Computed values

Tl2GeSe3 (#2)
functional: r²SCAN
calculated density: 6.51 g/cm3
decomposition energy ΔEd (compound minus competing phases): -2 meV/atom
atomization energy per atom: 3.06 eV/atom
measured: density = 6.81 g/cm³ (triclinic, X-ray density)

YNi2Ga5 (Immm), (121) surface, no spin
functional: r²SCAN
E_vac − EF: 4.26 eV

PdSeS (P212121), (001) surface
functional: r2SCAN+rVV10
ionisation energy: 5.04 eV

Y3RuO6 (#148)
functional: Boltzmann equation in r2SCAN
remark: without scattering by spins
κL,max/κL,min at 300 K (r2SCAN, BTE): 1.34
lattice thermal conductivity along the least conductive direction at 300 K (BTE, r2SCAN): 6.19 W/(m·K)
orientation-averaged phonon thermal conductivity at 300 K from r²SCAN Boltzmann transport calculations: 7.61 W/(m·K)
direction-averaged κL (r2SCAN, 300 K, 20 nm grains): 2.78 W/(m·K)

Cu2MgSiSeS3 (#8), (111) surface plane
functional: r²SCAN
γ_surf: 0.56 J m-2

Li2TeCl6 (#162)
functional: r2SCAN+rVV10, without spin-orbit coupling, over all directions
conduction-band effective mass: 1.62 m_0

NaSb (#14)
functional: strained cells' stresses (r2SCAN)
input longitudinal modulus for the AMSET calculation: 36 GPa

inverse trirutile Mn2TeO6 (#136)
functional: r²SCAN
net magnetization: 0.00 Bohr magnetons per atom

Ba3FeTa2O9 (#164), (10-11) surface plane
functional: r²SCAN
γ_surf: 1.12 J m-2

NiAuSb2 (#164)
functional: r²SCAN
compression modulus: 103 GPa

CuInSiTe4 (#82), temperature: 300
functional: Boltzmann equation in r2SCAN+rVV10
orientation-averaged phonon thermal conductivity at 300 K from r²SCAN Boltzmann transport calculations: 3.98 W/(m·K)
lattice thermal conductivity along the least conductive direction at 300 K (BTE, r2SCAN): 2.84 W/(m·K)
κL,max/κL,min at 300 K (r2SCAN, BTE): 1.61
mean fractional phonon linewidth ⟨Γ/ω⟩ at T = 300 K from vdW-corrected r²SCAN: 1.3 %

Al2SnO4 (Ama2), gap: HSE06, wavelength: 589, thickness: 500
functional: r2SCAN with independent particles and HSE06's gap, at 589 nm
refractive index at 589 nm (for photon energies below the direct gap): 1.893
Δn at 589 nm (for hν < direct Eg): 0.103

Sc4Ru7Ge6 (#229)
functional: r²SCAN
shear modulus: 85 GPa
Young's modulus (Y): 218 GPa

Ca4Au3Sb (#139)
functional: r2SCAN+rVV10
net magnetization: 0.00 Bohr magnetons per atom

CaTi2O4 (#63)
functional: r2SCAN+rVV10, from the Fermi surface
average Drude plasma frequency: 2.03 eV

ZrNbC2 (R-3m)
functional: GGA-PBEsol
line resistivity at 8 nm linewidth and 300 K (square cross-section): 31.9 μΩ cm

Fe5Co2 (R-3m)
functional: r2SCAN, from the optical spectrum
free-carrier plasma energy: 6.27 eV

MgSb2O6 (#162)
functional: HSE06
atomic volume: 11.7 Å3/atom
measured: MgSb2O6 (P42/mnm): volume = 10.97 Å³/atom (diffraction)

CdBeSe2 (I-42d)
functional: strained cells' levels (r2SCAN, without spin-orbit coupling)
hole deformation potential: 1.1 eV

NbPd5Ag2 (#139)
functional: anisotropic Eliashberg theory in r2SCAN
anisotropic Eliashberg Tc (r2SCAN): 0.0 K

Fe6Co (#166), (10-17) surface plane
functional: r²SCAN
γ_surf: 2.58 J m-2

Ba4Ir2O9 (#164)
functional: r²SCAN
remark: the magnetic order is undecided
largest atomic magnetic moment: 0.80 μ_B
saturation magnetization: 0.20 T
spin polarization ratio at the Fermi energy (absolute value): 100 %
energy gain of the FM state over the most stable alternative spin configuration: 2 meV per magnetic atom

Ga3AlN4 (Pm)
functional: HSE06
a-axis lattice thermal conductivity at 300 K (BTE, HSE06): 128.62 W/(m·K)
lattice contribution to the thermal conductivity along b at 300 K (Boltzmann transport, HSE06 hybrid functional): 167.63 W/(m·K)
phonon thermal conductivity along c at 300 K from Boltzmann transport calculations with the HSE06 hybrid functional: 134.56 W/(m·K)
phonon mean free path at which the normalized cumulative κL reaches 0.5 (BTE with HSE06, T = 300 K): 617.0 nm
mean lattice contribution to the thermal conductivity at 300 K with all elements monoisotopic (Boltzmann equation, HSE06): 154.71 W/(m·K)
relative contribution of four-phonon processes to the scattering of heat-carrying modes at 300 K, from the Boltzmann transport equation with HSE06: 2.7 %

LuRu6P4 (#187)
functional: G0W0@r2SCAN
G0W0 electron lifetime at 2 eV: 7.8 fs
electron λ_inel (2 eV, G₀W₀): 1.3 nm
electron λ_inel (5 eV, G₀W₀): 0.9 nm
inelastic lifetime τ of 2 eV holes in the G0W0 approximation: 4.1 fs
hole λ_inel (2 eV, G₀W₀): 0.7 nm